Task: estimate the DD-r2SCANH result for NaGeBiTe3 in P3m1 (+2% [0001] uniaxial strain, lateral dimensions fixed).
Answer: theoretical lowest direct bandgap 1.522 eV

Task: estimate the r²SCAN result for Sr3SiO in Pnma (sheared by +1.5% between the [100] and [010] axes).
Answer: theoretical lowest direct bandgap 0.591 eV
In the lab, unstrained Sr3SiO (Pnma) shows a band gap of 0.84 eV (powder, diffuse reflectance).

Task: estimate the EV93 result for BaCdTiSe4 in P21/m (+2% biaxial strain in the (100) plane).
Answer: theoretical lowest direct bandgap 1.785 eV

Q: What does GW (G0W0@PBEsol) give for Ga6PAs5 in C2?
A: The theoretical lowest direct bandgap is 1.421 eV.

Task: estimate the HSE06+D3(BJ) result for Au2GeSe3 in Cmc21 ((100)-plane biaxial strain: +1.5%, cell clamped out of plane).
Answer: theoretical lowest direct bandgap 1.977 eV

Q: What does MS0 give for CaGe2O5 in P-1 (ε_biax = -2.25% in the (001) plane)?
A: The theoretical lowest direct bandgap is 3.524 eV.

Task: estimate the HSE06 result for Cd8Mg2S6TeSe3 in Pm (under an applied pressure of 2 GPa).
Answer: theoretical lowest direct bandgap 1.794 eV

Q: What does HSE06+D3(BJ) give for C6H4BCl3N2Te in C2/m (constrained to the C6H4BCl3N2Se lattice)?
A: The theoretical lowest direct bandgap is 2.098 eV and the harmonic mean of the directional hole effective masses is 1.145 m_e.